DFT results

Q: What does DFT-PBEsol give for monoclinic ordered Ta0.5Nb0.5Pd3 [#11] (at p = 2 GPa)?
A: The volume is 15 Å³/atom.

Task: estimate the SevenNet-0 (machine-learned potential) result for trigonal CaSn2Te3 [#164].
Answer: volume 33 Å³/atom

Task: estimate the DFT-PBEsol result for cubic Pd3CuO [#221].
Answer: volume 14 Å³/atom

Experiment gives unstrained Sc3InN (Pm-3m) a volume of 17.60 Å³/atom (diffraction).
Q: What does DFT-PBEsol give for antiperovskite Sc3InN (+1.5% [001] uniaxial strain)?
A: The volume is 17 Å³/atom.